We ran r2SCANh on Li2ZnCl4 [I-4] and found that its volume is 23 Å³/atom. When Li2ZnCl4 (Fd-3m) is measured, the volume is 19.77 Å³/atom (diffraction).
We ran r²SCAN on Fe<sub>2</sub>Li<sub>4</sub>K<sub>3</sub>S<sub>6</sub> [C2/m] and found that its density is 2.38 g/cm³, its energy above competing phases is -8 meV/atom and its cohesive energy is 3.68 eV/atom.
When RuFeBa<sub>2</sub>O<sub>6</sub> [P6<sub>3</sub>mc] is calculated with r²SCAN, the calculated least direct gap is 1.32 eV.
We ran r²SCAN on MgRbAs [P-6m2] and found that its energy above competing phases is 153 meV/atom.